| Crystal | Symmetry | Case | Method | Remark | Result | observed |
|---|---|---|---|---|---|---|
| RhSrRbF6 | P312 | - | GGA-PBEsol | - | average volume per atom 17.0 A^3/atom | - |
| PtTe2 | P-3m1 | biaxially strained by -0.8% in the (0001) plane | rSCAN | - | electronic density of states near the Fermi level (within about 0.2 eV) 0.378 states/eV per atom; ⟨vF⟩ 5.107 10⁵ m/s; energy difference ΔE with respect to the unstrained lattice 1.475 meV atom⁻¹; mean in-plane stress σ∥ (positive = tensile) -1.205 GPa | - |
| AuSr2N | R-3m | - | GGA-PBEsol | doubtful | CBM effective mass 0.14 m_e | - |
| ScPt2Cu | I4/mmm | - | r²SCAN | - | frequency of the lowest Γ-point optical mode (negative values denote imaginary frequencies) 109.0 cm-1 | - |
| InS | F-43m | - | HSE06+D3(BJ) | - | calculated bandgap energy 0.00 eV | InS (orthorhombic, Pnnm): band gap 1.9 eV |
| ordered In0.6Al0.4P0.8Sb0.2 | Imm2 | -1.6% [100] uniaxial strain | HSE | - | cell length a 4.060 Å; unit-cell parameter b 4.153 Å; cell length c 29.55 Å; density 4.293 g/cc; ⟨dNN⟩ 2.482 Å; shortest In–neighbor distance in the first coordination shell 2.536 Å | - |
| PbCs2ClI4Br | I4mm | - | HSE | - | ω_max(Γ) of the simulation cell 222.5 cm-1 | - |
| Zn2Au8ScHf | P-1 | pressure: 4.5 GPa | HSE | - | electronic density of states near the Fermi level (within about 0.4 eV) 0.276 states/eV per atom | - |
| InRuLi2 | F-43m | - | LDA | - | electronic density of states near the Fermi level (within about 0.2 eV) 0.513 states/eV per atom; ⟨vF⟩ 4.454 10⁵ m/s; shear modulus (VRH average) 29.67 GPa; polycrystalline Young's modulus (Hill) 80.03 GPa; elastic tensor component C11 102.8 GPa; elastic tensor component C12 80.98 GPa | - |
| AsSI | C2/m | with the lattice vectors of SbSI | HSE06+D3(BJ) | - | calculated bandgap energy 1.78 eV | - |
| Zn3CuTe4 | P-43m | biaxially strained by +1% in the (110) plane | r2SCAN+SOC | - | electronic density of states near the Fermi level (within about 0.2 eV) 0.484 states/eV per atom | - |
| BiAsSe3 | R3m | pressure: 3 GPa | r2SCAN+D3(BJ) | - | average volume per atom 24.2 A^3/atom | - |
| CuIrAg4 | I422 | with the lattice vectors of Mg4IrCu | r²SCAN | - | frequency of the lowest Γ-point optical mode (negative values denote imaginary frequencies) 29.34 cm-1 | - |
| NaCl-type RbH | - | - | G0W0+BSE | - | refractive index n at 589 nm with electron-hole interaction 1.753 | - |
| L10 CoPt | P4/mmm | +1.2% uniaxial strain along [110] | r²SCAN | - | electronic density of states near the Fermi level (within about 0.2 eV) 0.769 states/eV per atom; ⟨vF⟩ 4.530 10⁵ m/s; DOS spin polarization near EF -62.29 %; maximum local spin moment 2.170 μ_B; energy difference ΔE with respect to the unstrained lattice 0.876 meV atom⁻¹; uniaxial stress (+ tensile, − compressive) 1.529 GPa | CoPt (P4/mmm): ordered moment 1.7 μB (for Co, on a powder) |
| Cu3TaTe4 | P-43m | - | r²SCAN | - | average volume per atom 26.5 A^3/atom | - |
| AlGa2NSb2 | Imm2 | - | HSE | - | frequency of the lowest Γ-point optical mode (negative values denote imaginary frequencies) 50.66 cm-1 | - |
| Zr2BiNaO6 | R3 | - | r²SCAN | - | calculated bandgap energy 3.71 eV | - |
| As4Se3O4 | Amm2 | - | HSE | - | calculated bandgap energy 0.00 eV | - |
| NiZrO3 | R-3 | +1.5% biaxial strain in the (10-10) plane | PBEsol+SOC | - | maximum local spin moment 1.551 μ_B; maximum magnitude of the site-projected orbital moment 0.161 μ_B | - |
| Au3InSb2 | I4/mmm | - | r²SCAN | - | electronic density of states near the Fermi level (within about 0.2 eV) 0.389 states/eV per atom | - |
| Al | Fm-3m | -3.6% [111] uniaxial strain | PBEsol+D3 | doubtful: the k-mesh, or the interpolation on it, may be too coarse | energy difference ΔE with respect to the unstrained lattice 10.50 meV atom⁻¹; uniaxial stress (+ tensile, − compressive) -5.743 GPa | - |
| TaNbN2 | Fmmm | - | AM05 | - | electronic density of states near the Fermi level (within about 0.4 eV) 0.675 states/eV per atom | - |
| Pt3Nb | Pm-3m | with the lattice vectors of NbRh3 | PET-OMat-S (machine-learned potential) | without LO-TO splitting | highest optical phonon frequency at Γ 202 cm-1 | - |
| Y6Ge3Se2S | C2/m | biaxially strained by +1.5% in the (001) plane | SevenNet-l3i5 (machine-learned potential) | - | average volume per atom 25.3 A^3/atom | - |
| TiSnS2Se2 | P3m1 | - | r2SCAN+rVV10 | - | density 4.684 g/cc; ⟨dNN⟩ 2.545 Å; cell length a 3.625 Å; cell length c 24.21 Å; average nearest-neighbor distance at the 6-coordinate Ti site 2.520 Å | - |
| HfTiCu | I4mm | - | PET-MAD-S 1.6 (machine-learned potential) | - | bulk elastic modulus 112 GPa | - |
| AuNb2C | R-3m | - | r²SCAN | without LO-TO splitting | highest optical phonon frequency at Γ 638 cm-1 | - |
| Zr3SSeTe4 | P3m1 | +2% biaxial strain in the (0001) plane, other dimensions held | rVV10 | - | calculated bandgap energy 0.00 eV | - |
| ScLuLa6O2 | Fm-3m | - | r2SCAN+D3(BJ) | - | average volume per atom 26.7 A^3/atom | - |
| cubic Hf3N4 | I-43d | -3% [110] uniaxial strain | HSE | - | density 13.26 g/cc; ⟨dNN⟩ 2.174 Å; shortest Hf–neighbor distance in the first coordination shell 2.174 Å; first-shell Hf bond distance (max.) 2.498 Å; average transverse strain 0.883 % | unstrained Hf3N4 (cubic (c-Hf3N4), I-43d): density 13.06 g/cm³ |
| TiCuPtAl | F-43m | - | r²SCAN | - | heat of formation -0.78 eV/atom | - |